Computed values

## Ba2PtPdSi4 (Amm2)
PBEsol results
atomic volume: 21.6 Å3/atom

## Al4 La1 Rh1 Si2 (P4/mmm, tetragonal)
LDA results
atomic volume: 17.5 Å3/atom

## Al5 Co1 Nb1 Ru5 (I4̄m2, tetragonal), at a pressure of 12 GPa
PET-MAD-S 1.6 (machine-learned potential) results
atomic volume: 12.8 Å3/atom

## Ni1 Ta7 (I4/mmm, tetragonal)
WC results
atomic volume: 16.9 Å3/atom

## Ge4 P4 Ru1 (P1, triclinic)
r2SCAN results
atomic volume: 18.1 Å3/atom

## N1 O3 Y4 (Pm3̄m, cubic)
HSE06 results
atomic volume: 13.8 Å3/atom

## C₈H₁₂Cl₄N₄O₂V₂ (P1̄, triclinic), at a pressure of 2 GPa
rVV10 results
atomic volume: 11.5 Å3/atom
expt.: C8H12Cl4N4O2V2 (P-1) at ambient pressure: volume = 13.76 Å³/atom (120 K, diffraction)

## As3 Fe1 La2 Rh4 (P4̄m2, tetragonal)
PBEsol results
atomic volume: 17.7 Å3/atom

## Cr2 O8 Sr3 (R3̄m, rhombohedral), ε_[0001] = +0.75%, uniaxial
r2SCAN results
atomic volume: 14.0 Å3/atom
expt.: unstrained Cr2 O8 Sr3 (R-3m): volume = 13.89 Å³/atom (diffraction)

## Se8 Sn1 Tl4 (R3m, rhombohedral), ε_[0001] = -2.25%, uniaxial
PBEsol results
atomic volume: 28.5 Å3/atom

## Pb3 S2 Te1 (P6₃mc, hexagonal)
SevenNet-0 (machine-learned potential) results
atomic volume: 38.4 Å3/atom

## Sn3S4Te2 (P3m1)
SCAN+rVV10 results
atomic volume: 26.1 Å3/atom